DFT results

Mn2AlB2 MAB phase by rVV10 -> magnetization M 0.1 Bohr magnetons per atom
rhombohedral YInCO [No. 166] by SevenNet-0 (machine-learned potential) -> polycrystalline shear modulus in the Voigt-Reuss-Hill approximation 45.37 GPa, E_VRH 120.6 GPa, c11 223.5 GPa, c12 81.23 GPa, c13 73.19 GPa, c33 170.6 GPa
monoclinic ordered BeGeP1.5Sb0.5 [No. 5], on the lattice of Be2Ge2P3As by PBEsol -> bulk modulus B 102 GPa
monoclinic gold sulfide (AuS) [No. 12] by N12-SX -> computed lowest direct band-gap energy E_dir 2.055 eV
monoclinic cerium iron carbide (CeFeC2) [No. 9] by r2SCAN -> length of lattice vector a 5.277 angstrom, lattice parameter b 5.282 angstrom, lattice parameter c 7.329 angstrom, mass density 7.278 g/cm^3, mean NN distance 1.839 angstrom, cell angle beta (conventional cell) 100.6 deg
monoclinic C6H20Cl2N2O10 [No. 15] by rVV10 -> shortest Cl–X distance (X in the first shell) 1.468 angstrom, longest Cl–neighbour distance in the first coordination sphere 1.487 angstrom
moganite (SiO2) [C2/c], +1.5% uniaxial strain along [100] by DD-r2SCANH -> computed lowest direct band-gap energy E_dir 10.52 eV; vs experiment: unstrained SiO2 (P42/mnm): optical gap 8.75 eV (single crystal, 290 K, optical absorption threshold)
rhombohedral AgNi2IO6 [No. 146], +1% biaxial strain in the (0001) plane by HSE06 (remark: not the ground state) -> computed electronic band gap 2.1 eV